At the DFT-PBEsol level, an orthorhombic platinum silicide(001) slab in No. 62 (8.9 Å film) shows a density of states within about 0.2 eV of the Fermi level of 0.433 states/eV per atom.
At the PBE+D3(BJ) level, the (0001) surface of β-Ge3N4 in P63/m (6.2 Å film) shows an ionization potential of 6.27 eV.
According to DFT-PBE, CdCuS2 in No. 156 has a density of states within about 0.2 eV of the Fermi level of 0.544 states/eV per atom and a mean Fermi velocity of 3.572 10⁵ m/s.
At the DFT-PBE level, sodium-site cadmium in K2NaCl3 in No. 164 (1 in 4) shows a net spin moment of the cell of 0.999 μB and a largest spin moment on one atom of 0.346 μB.
According to DFT-PBEsol, gallium-site silicon in InGaO3 in No. 161 (1 in 8) has a substitution energy of -1.09 eV.
At the PBE+D4 level, a Zn3S2Se(100) slab in No. 44 (5.8 Å film) shows an electron affinity of 3.60 eV.
At the DFT-PBEsol level, an ordered Mg0.5Zn0.5O(110) slab in No. 123 (6.3 Å film) shows an ionization potential of 4.41 eV.
At the DFT-HSE06 level, Tl2Ga2SeTe2S in Pm (remark: doubtful: it includes the strain energy of another functional's geometry) shows an energy of mixing from Tl2Ga2SeTe3 and Tl2Ga2SeS3 in the Pma2 structure of 9.920 meV/atom.
According to DFT-PBEsol, neutral silicon on the tin site in Mg2SnSiN4 in No. 82 (40-atom cell) has a calculated widest gap near the Fermi level of 2.089 eV and a calculated gap between filled and empty levels of 2.089 eV.
At the MACE-MPA-0+D3(BJ) (machine-learned potential) level, rhombohedral Sb2Se3 in R-3m shows a volume of 26.1 Å³ per atom. In the lab, Sb2Se3 (Pnma) shows a volume of 27.09 Å³/atom (diffraction).
According to SevenNet-l3i5 (machine-learned potential), Pb2TiVO6 in No. 123 has a shear modulus (Hill average) of 69.41 GPa, a Young's modulus (Hill average) of 182.4 GPa, an elastic constant C11 of 227.7 GPa, an elastic constant C12 of 122.1 GPa, an elastic constant C13 of 127.8 GPa and an elastic constant C33 of 263.5 GPa.
At the DFT-HSE06 level, a two-dimensional structure of Sb2Te3 (antimony tritelluride) in No. 166 (1 layer) shows an ionization potential of 5.10 eV.